formula & symmetry & case & method & remark & result & experiment \\
\hline
LiSrCuClF$_5$ & #1 & - & PBEsol & - & highest zone-center phonon frequency of the computed cell 461.3 cm^-1; max. atomic spin moment m$_s$ 1.048 μ_B; E$_{mix}$ (ref. LiSrCuF$_6$ and LiSrCuCl$_6$, both P312) 3.051 meV/atom & - \\
PbSiCSn & #160 & - & PET-OMat-S (machine-learned potential) & - & elastic stiffness c11 88.96 GPa; elastic stiffness c12 31.39 GPa; elastic stiffness c13 39.86 GPa; elastic stiffness c33 79.88 GPa; elastic stiffness c44 -3.23 GPa & - \\
delafossite CuGaO2 & R-3m & - & SCAN & - & calculated minimum direct band gap 2.177 eV & CuGaO2 (Pna21): band gap 1.47 eV (powder, diffuse reflectance absorption edge) \\
LaHBr$_2$ & #160 & - & optB88-vdW & - & volume 25.6 Å^3/atom & - \\
NaLi$_5$TePo$_2$ & #44 & - & PBEsol & - & static dielectric constant κ 9.3 & - \\
strontium lead telluride (SrPb$_2$Te$_3$) & #164 & - & PBEsol & - & effective mass of electrons 0.16 m_0 & - \\
intermetallic TiCd$_2$Sn & #123 & - & PET-OMAD-S (machine-learned potential) & - & elastic stiffness c44 41.44 GPa; Hill-averaged Poisson ratio 0.304; polycrystalline longitudinal elastic wave velocity v$_l$ 4.014 km s⁻¹; polycrystalline shear wave velocity 2.129 km s⁻¹; θ$_D$ from the mean sound velocity 263.3 K & - \\
scandium gallium nitride (Sc$_3$GaN) & #221 & - & PBEsol & - & electrical resistivity at 300 K 20.1 micro-ohm cm & - \\
Rb$_2$NbSeBr$_5$ & #107 & - & r²SCAN+D3(BJ)-ATM & - & mean high-frequency relative permittivity 4.022; directionally averaged long-wavelength refractive index 2.006 & - \\
intermetallic IrPt$_2$ & #139 & - & PBEsol & - & calculated energy band gap 0.00 eV & - \\
intermetallic AuAl & #187 & - & PBEsol & - & calculated energy band gap 0.00 eV & AuAl (phase not stated): band gap 0 eV (metallic, no gap) \\
TeO$_2$ & #19 & - & HSE06 & - & calculated energy band gap 4.11 eV & TeO2 (α, P41212): optical gap 3.75 eV \\
β-MoGe2 & I4/mmm & -0.8% uniaxial strain along [001] & r²SCAN & without LO-TO splitting & highest Γ-point phonon frequency 271 cm^-1 & - \\
silver copper chloride (AgCuCl$_6$) & #148 & - & PBEsol & - & formation energy from the elements -0.26 eV atom⁻¹ & - \\
intermetallic Pd$_3$Al & #71 & - & AM05 & - & calculated energy band gap 0.00 eV & - \\
calcium zinc molybdenum oxide (CaZnMo$_2$O$_8$) & #82 & - & r²SCAN & doubtful: the cell and its end members may not have kept one structure & E$_{mix}$ (ref. CaMoO$_4$ and ZnMoO$_4$, both I41/a) 33.18 meV/atom & - \\